Calculated properties

When As6B3Ga2Sb (P3m1) is calculated with DFT (LDA), the volume is 17 Å³/atom. We ran HSEsol on a sheet of ZrSSe and found that its ionization energy is 6.4 eV. We ran DFT-PBE on theta-CuGa2 (P4/mmm) (+0.5% uniaxial strain along [110]) and found that its density of states within about 0.2 eV of the Fermi level is 0.272 states/eV per atom, its mean Fermi velocity is 10.96 10⁵ m/s, its energy relative to the unstrained cell is 0.140 meV/atom and its uniaxial stress, positive in tension is 0.567 GPa. We ran DFT-PBE on Br3Cl3Cs2Ge2 (P-4m2) and found that its density is 3.789 g/cm³, its mean distance to the nearest neighbour is 2.950 Å, its lattice constant a is 5.500 Å, its lattice constant c is 10.97 Å and its mean distance from the Ge site to its 6 nearest neighbours is 2.747 Å. When gamma-gallium selenide (R3m) is calculated with DFT-r2SCAN, the hole mass (harmonic mean over directions) is 0.317 m_e. Experiment gives GaSe (phase not stated) a hole mass of 0.5 m_e (density-of-states, approximate value, p-type, Hall constant). We ran optB88-vdW on an atomically thin sheet of HfSe6Zr2 and found that its electron affinity is 5.3 eV. We ran mBJ on zinc silicon nitride (R3m) and found that its hole mass (harmonic mean over directions) is 0.778 m_e. We ran HSE06@PBE on an atomically thin sheet of BiGaSe2Te (on the lattice of BiSbSe2Te) and found that its calculated smallest direct gap is 0.841 eV. When arsenic telluride (C2/m) (+1.6% uniaxial strain along [100]) is calculated with r2SCAN+rVV10, the volume is 30 Å³/atom. Measurements on unstrained As2Te3 (C2/m) find a volume of 28.35 Å³/atom (300 K, diffraction). We ran MS2 on BiFe2O6Sc (R3) (no spin) and found that its calculated band gap is 0.0 eV. When CsCl-type PdZn is calculated with PET-MAD-S 1.6 (machine-learned potential), the bulk modulus is 133 GPa. We ran DFT-PBE on N2NbTi (R-3m) (remark: without LO-TO splitting) and found that its top optical phonon is 545 cm-1. When MgO6Sn3Zn2 (P3m1) is calculated with vdW-DF-cx (remark: doubtful: it includes the strain energy of another functional's geometry), the energy of formation is -1.5 eV/atom. When AgNb (Cmmm) is calculated with optB88-vdW, the volume is 18 Å³/atom. We ran DFT-r2SCAN on silica (C2221) (+2% biaxial strain in the (001) plane) and found that its energy relative to the unstrained cell is 1.600 meV/atom and its mean in-plane stress, positive in tension is 1.272 GPa. We ran DFT-PBEsol on a sheet of In6TeS5 (+0.75% uniaxial strain along a shortest lattice vector) and found that its mean distance to the nearest neighbour is 2.544 Å, its height between the outermost atoms is 5.489 Å, its shortest distance from S to its first shell of neighbours is 2.509 Å, its longest distance from S to its first shell of neighbours is 2.535 Å and its transverse strain in the plane is -0.209 %. When ClNPb2 (P-4m2) is calculated with DFT-HSE06, the calculated band gap is 0.0 eV. We ran PBE+U on Co2O5Zr (Cmcm) and found that its energy of formation is -2.1 eV/atom. When ordered Sb0.5As1.5Ga (Imm2) is calculated with DFT (LDA) (remark: doubtful: it relaxed to a cell whose proportions differ from the given one's by over 8%), the volume is 23 Å³/atom. We ran PET-OMat-S (machine-learned potential) on cubic LaAlO3 (Pm-3m) (+0.8% uniaxial strain along [111]) and found that its volume is 11 Å³/atom. In experiments on unstrained LaAlO3 (Pm-3m), the volume is 11.08 Å³/atom (diffraction). When CaO6PbZr2 (P4/mmm) is calculated with DFT-PBE (remark: doubtful), the mean electron mass is 0.71 m_e. We ran DFT-PBEsol on ordered W0.5Mo0.5 (Ama2) (+1.6% biaxial strain in the (010) plane) and found that its density of states within about 0.2 eV of the Fermi level is 0.432 states/eV per atom, its energy relative to the unstrained cell is 11.50 meV/atom and its mean in-plane stress, positive in tension is 7.328 GPa. We ran DFT-PBEsol on Os2GaP (P21) and found that its calculated smallest direct gap is 0.306 eV. When ordered MnGa0.6Al0.4 (C2/m) is calculated with DFT-PBEsol (remark: doubtful: it includes the strain energy of another functional's geometry), the energy of formation is -0.2 eV/atom.